Computed values

- MgFe2O3 in C2/m, under 3 GPa pressure: PBEsol+DMFT (remark: not the ground state) largest local d moment surviving at long times in the paramagnet 3.845 μ_B, maximum equal-time d-shell moment 3.865 μ_B
- CuGaI4 in I-4, at 1 GPa: r2SCAN (remark: without LO-TO splitting) top zone-centre optical mode 215 cm⁻¹
- AgRhO2 in P63/mmc, on the lattice of AuRhO2: TASK calculated energy band gap 1.0 eV; vs measured: unstrained AgRhO2 (R-3m): band gap = 1.7 eV (powder, diffuse reflectance)
- AgIrS2 in P-3m1: LDA calculated smallest direct gap 0.473 eV
- TiVCr4 in F-43m: revTPSS cell volume per atom 13 Å³ per atom
- Ag2HgGeSSe3 in Cm, (001) plane strained biaxially by +0.5%: HSE12s calculated energy band gap 0.9 eV
- Ru2Ir2Co in Immm: PET-OMat-S (machine-learned potential) K0 277 GPa
- NaAsTe2 in R-3m: r2SCAN mh* (harmonic average over directions) 0.402 m_e